DFT results

At the PET-OMat-S (machine-learned potential) level, Co10NiAg [P3m1] shows a bulk modulus B_0 of 172 GPa.
In the lab, BeTe (F-43m) shows a bulk modulus of 66.8 GPa. According to PBEsol, wurtzite BeTe [P63mc] has a bulk modulus B_0 of 60 GPa.
At the PET-OMat-S (machine-learned potential) level, ordered CuS0.8Se0.2 [R3m] shows a bulk modulus B_0 of 81 GPa.
According to CHGNet 0.3.0 (machine-learned potential), K2NiF6 [Fm-3m] has a bulk modulus B_0 of 23 GPa.
According to MACE-MPA-0 (machine-learned potential), Rb4PtNiH4 [P4/mmm] has a bulk modulus B_0 of 14 GPa.
According to PET-OMat-S (machine-learned potential), Ni3Cu3Sn2 [Pm] has a bulk modulus B_0 of 137 GPa.
At the PBEsol level, YGa4N5 [C2/m] shows a bulk modulus B_0 of 188 GPa.
According to PBEsol, InAl2P2As [I-4m2] has a bulk modulus B_0 of 75 GPa.
At the PBEsol level, ordered Sn0.25Si0.75C [P-43m] shows a bulk modulus B_0 of 196 GPa.
At the MACE-MPA-0 (machine-learned potential) level, ordered Cd0.5Zn0.5S0.5Se0.5 [Pmm2] shows a bulk modulus B_0 of 52 GPa.
When CuInTe2 (I-42d) is measured, the bulk modulus is 45 GPa (at room temperature). According to PET-OMAD-S (machine-learned potential), CuAu-ordered CuInTe2 has a bulk modulus B_0 of 48 GPa.
When Rh (Fm-3m) is measured, the bulk modulus is 264.78 GPa (298 K). According to vdW-DF-cx, Rh [Fm-3m] has a bulk modulus B_0 of 293 GPa.
According to LDA, SrMg2Bi2 [P-3m1] (constrained to the CaMg2Bi2 lattice) has a bulk modulus B_0 of 52 GPa.
At the PBEsol level, BaCu2Se2 [I4/mmm] shows a bulk modulus B_0 of 65 GPa.
Experimentally, GaSe (P-6m2) has a bulk modulus of 28.6 GPa (the Reuss average, which is a lower bound, from measured elastic constants). According to rev-vdW-DF2, β-GaSe has a bulk modulus B_0 of 29 GPa.
According to PET-MAD-S 1.6 (machine-learned potential), TiNbN2 [Pmm2] has a bulk modulus B_0 of 258 GPa.